Measurements on Na3WO3N (Pmn21) find a formation enthalpy of -1360 kJ/mol (high-temperature calorimetry).
Q: What does r2SCAN meta-GGA give for orthorhombic Na₃WO₃N in Pmn2₁, no. 31?
A: The formation energy is -1.79 eV per atom.